DFT results

Experiment gives GaP (F-43m) a thermal conductivity of 0.77 W/(cm K) (300 K, n-type). Experiment gives unstrained GaP (zincblende, F-43m) a thermal conductivity of 110 W/(m K) (298 K). cubic gallium phosphide (-0.8% biaxial strain in the (001) plane) was studied in GGA-PBEsol, where its orientation-averaged phonon thermal conductivity at 300 K equals 110.8 W m⁻¹ K⁻¹, its lattice thermal conductivity perpendicular to the c axis at 300 K equals 109.9 W m⁻¹ K⁻¹, its lattice thermal conductivity in the c direction at 300 K equals 112.8 W m⁻¹ K⁻¹ and its κl,avg (300 K, no isotope scattering) equals 124.4 W m⁻¹ K⁻¹.

In experiments on BeTe (F-43m), the band gap is 2.8 eV (indirect). B3 beryllium telluride was studied in HSE06@PBE, where its calculated bandgap equals 2.57 eV.

As measured, YRh3B (Pm-3m) has a volume of 14.44 Å³/atom (diffraction). Within LDA, cubic perovskite YRh3B is found to have an average volume per atom of 14.0 A^3/atom.

Measurements on unstrained PdTe2 (CdI2 type, P-3m1) find a resistivity of 60 μΩ cm (ceramic, 300 K, electrical resistivity). Within r²SCAN, 1T-palladium ditelluride (+2.4% biaxial strain in the (0001) plane) is found to have a resistivity ρ at 300 K of 26.7 micro-ohm cm.

Within HSE06@PBE, cubic rubidium selenide (+1.5% biaxial strain in the (001) plane) is found to have a calculated smallest direct gap of 2.878 eV.

Within GGA-PBE, TiNb2N3 (P-6m2) is found to have a DOS near EF (about ±0.2 eV) of 0.414 states/eV per atom.

Within GGA-PBEsol, α-potassium bifluoride (I4/mcm, #140) (at 8 GPa) is found to have an elastic modulus C33 of 83.87 GPa, an elastic modulus C44 of 17.43 GPa, a Poisson's ratio (Voigt–Reuss–Hill average) of 0.367, a polycrystalline longitudinal sound velocity of 5.718 km s⁻¹, a polycrystalline shear wave velocity of 2.623 km s⁻¹ and a θD from the mean sound velocity of 393.7 K.

Au3Pb (Pm-3m, #221) was studied in EAM (force field), where its Voigt–Reuss–Hill shear modulus equals 17.94 GPa, its isotropic Young's modulus in the Voigt–Reuss–Hill (VRH) scheme equals 51.00 GPa, its elastic modulus C11 equals 120.4 GPa, its elastic modulus C12 equals 102.4 GPa, its elastic modulus C44 equals 28.40 GPa and its Poisson's ratio (Voigt–Reuss–Hill average) equals 0.422.

GaBPSb (P3m1, #156) (+3% biaxial strain in the (0001) plane, other dimensions held) was studied in PBEsol+D3(BJ), where its conduction-band effective mass equals 0.27 m_0.

BeZnS2 (R3m, #160) (+1.5% uniaxial strain along [0001], other dimensions held) was studied in LDA, where its calculated smallest direct gap equals 2.956 eV.

When Al2Cu (I4/mcm) is measured, the bulk modulus is 117 GPa (powder, equation of state fit). Al2Cu (P-3m1, #164) was studied in GGA-PBEsol, where its incompressibility equals 105 GPa.

wurtzite GeC (P63mc) (+1% biaxial strain in the (0001) plane) was studied in GGA-PBEsol, where its relative change in the (0001) interplanar spacing equals -0.230 %.

Measurements on Cu2O (cuprite, Pn-3m) at ambient pressure find a highest zone-centre phonon of 605 cm⁻¹ (single crystal, infrared reflectance with Kramers-Kronig transformation). Cu2O (Pn-3m) (at 10 GPa) was studied in GGA-PBEsol (remark: without LO-TO splitting), where its highest-frequency Γ mode without LO–TO splitting equals 728 cm-1.

In the lab, unstrained BAs (zinc blende, F-43m) shows a highest zone-centre phonon of 698 cm⁻¹ (single crystal, 294 K, Raman spectroscopy). cubic boron arsenide (F-43m, #216) (-3% biaxial strain in the (001) plane) was studied in GGA-PBEsol (remark: without LO-TO splitting), where its highest-frequency Γ mode without LO–TO splitting equals 723 cm-1.

HfPd2In (Fm-3m) was studied in GGA-PBEsol, where its average volume per atom equals 17.2 A^3/atom.

CaGaSnH (P3m1, #156) was studied in GGA-PBEsol, where its Voigt–Reuss–Hill shear modulus equals 32.88 GPa, its isotropic Young's modulus in the Voigt–Reuss–Hill (VRH) scheme equals 79.96 GPa, its elastic modulus C11 equals 118.7 GPa, its elastic modulus C12 equals 36.36 GPa and its elastic modulus C13 equals 20.84 GPa.

Measurements on HfN (Fm-3m) find a plasma energy of 7.3 eV (film, 295 K, Drude-Lorentz fit to published optical spectra). rock salt hafnium nitride (Fm-3m, #225) was studied in GGA-PBEsol, where its DOS near EF (about ±0.2 eV) equals 0.301 states/eV per atom, its Fermi velocity averaged over the Fermi surface equals 11.04 10⁵ m/s, its free-carrier plasma energy averaged over all directions equals 9.314 eV and its product of resistivity and electron mean free path, averaged over directions equals 6.477 10⁻¹⁶ Ω m².

Within GGA-PBEsol, AlGaN2 (R-3m) (on the lattice of ScGaN2) is found to have a mean nearest-neighbor separation of 2.162 Å and a mean Al-site bond distance (CN = 6) of 2.147 Å.

Within GGA-PBEsol, SrCd2As2 (P-3m1, #164) (remark: without LO-TO splitting) is found to have a highest-frequency Γ mode without LO–TO splitting of 170 cm-1.

Within PET-MAD-S 1.6 (machine-learned potential), TaP (P63/mmc) is found to have an average volume per atom of 15.6 A^3/atom.

Within GGA-PBEsol, TaNb2CN2 (P-6m2) is found to have a resistivity ρ at 300 K of 17.8 micro-ohm cm.

Within LDA, TlGaPAs (R3m, #160) is found to have a minimum optical phonon frequency ω_min at the Γ point (imaginary modes negative) of 44.38 cm-1.

InGaNAs (R3m) was studied in PET-OMat-S (machine-learned potential), where its formation energy from the elements equals 0.18 eV per atom.

Within PET-OMat-S (machine-learned potential), Al3P2Sb (P3m1, #156) is found to have an orientation-averaged phonon thermal conductivity at 300 K of 24.14 W m⁻¹ K⁻¹, a lattice thermal conductivity perpendicular to the c axis at 300 K of 29.48 W m⁻¹ K⁻¹, a lattice thermal conductivity in the c direction at 300 K of 13.46 W m⁻¹ K⁻¹ and a κl,avg (300 K, no isotope scattering) of 24.36 W m⁻¹ K⁻¹.

ordered Sc0.5In0.5N (P4/mmm, #123) was studied in GGA-PBEsol, where its incompressibility equals 195 GPa.

TaWSi (P3m1, #156) (on the lattice of TaNbSi) was studied in GGA-PBEsol, where its resistivity–mean free path product in the basal plane equals 10.46 10⁻¹⁶ Ω m² and its c-axis resistivity–mean free path product equals 9.276 10⁻¹⁶ Ω m².

Within GGA-PBEsol, ordered Sn0.5Ge0.5 (F-43m, #216) (-0.8% biaxial strain in the (001) plane) is found to have a polycrystalline longitudinal sound velocity of 4.143 km s⁻¹, a polycrystalline shear wave velocity of 2.345 km s⁻¹ and a θD from the mean sound velocity of 254.9 K.

Experimentally, TaAl3 (I4/mmm) at ambient pressure has a resistivity of 141.9 μΩ cm. D022 tantalum trialuminide (I4/mmm, #139) (at 3 GPa) was studied in GGA-PBEsol (remark: doubtful), where its phonon-induced electrical resistivity parallel to the basal plane at 300 K equals 22.39 micro-ohm cm, its ρph(300 K) along c equals 21.03 micro-ohm cm, its electron-phonon coupling parameter equals 0.110 and its electron mean free path (EMFP) at 300 K equals 32.90 nm.

scandium trialuminide (Pm-3m, #221) (on the lattice of ScPt3) was studied in r²SCAN, where its electron-phonon coupling parameter equals 0.168 and its electron mean free path (EMFP) at 300 K equals 29.14 nm.

When unstrained CaSi2 (P-3m1) is measured, the volume is 22.25 Å³/atom (diffraction). 3R-CaSi2 (R-3m) (+2.4% uniaxial strain along [1-100]) was studied in r²SCAN, where its average volume per atom equals 22.7 A^3/atom.

YScIn2N4 (I-4m2, #119) was studied in GGA-PBEsol, where its conduction-band effective mass equals 0.20 m_0.

Mg3LuSc2 (P-3m1, #164) was studied in PET-OMAD-S (machine-learned potential), where its polycrystalline shear wave velocity equals 2.381 km s⁻¹ and its θD from the mean sound velocity equals 276.6 K.